Calculated properties

CdGa7 in Fm-3m by r²SCAN -> volume 18.5 A^3/atom
NaBeAs in P63/mmc, -1% biaxial strain in the (10-10) plane by LDA -> volume 17.4 A^3/atom [experiment: unstrained NaBeAs (P63/mmc): volume 18.85 Å³/atom (diffraction)]
Pb2CdBeSe4 in P3m1 by GGA-PBEsol -> volume 28.8 A^3/atom
B2 MnPd in Pm-3m, +2.4% biaxial strain in the (001) plane by r²SCAN (remark: not the ground state) -> volume 15.1 A^3/atom [experiment: unstrained MnPd (Pm-3m): volume 15.63 Å³/atom (diffraction)]
Fe6AlSi in P-6m2 by GGA-PBEsol -> volume 11.2 A^3/atom
HfSn4S4Se6 in P3m1, +2% (0001) biaxial strain by rev-vdW-DF2 -> volume 25.3 A^3/atom
PbSnTe2 in Pmm2 by HSE -> volume 33.5 A^3/atom
Ba2CN2Cl2 in C2/m by GGA-PBEsol -> volume 24.0 A^3/atom
HfVCoSi2 in I-4m2 by r²SCAN (remark: doubtful: it relaxed to a cell whose proportions differ from the given one's by over 8%) -> volume 16.1 A^3/atom
coesite (SiO2), -0.8% (010) biaxial strain by GGA-PBEsol -> volume 11.5 A^3/atom [experiment: unstrained SiO2 (C2/c): volume 11.39 Å³/atom (diffraction)]
Cd6SSe4Te in P3m1 by MACE-MPA-0 (machine-learned potential) -> volume 30.7 A^3/atom
HfTiIr6 in Fm-3m by r²SCAN -> volume 14.9 A^3/atom
BaRhCoSnSi in Imm2 by SevenNet-0 (machine-learned potential) -> volume 22.1 A^3/atom
Ga2B3N5 in Cm, -0.75% (010) biaxial strain by GGA-PBEsol -> volume 7.7 A^3/atom
MgCdSe2 in P-6m2 by PET-MAD-S 1.6 (machine-learned potential) -> volume 26.1 A^3/atom
Co2CuIn2 in I4/mmm by GGA-PBEsol -> volume 14.6 A^3/atom